formula & symmetry & system & functional & volume [Å³ per atom] & experimental value \\
\hline
UAu2 & Cmmm & +3% biaxial strain in the (001) plane & LDA & 19.7 & unstrained UAu2 (P-3m1): volume 20.30 Å³/atom (diffraction) \\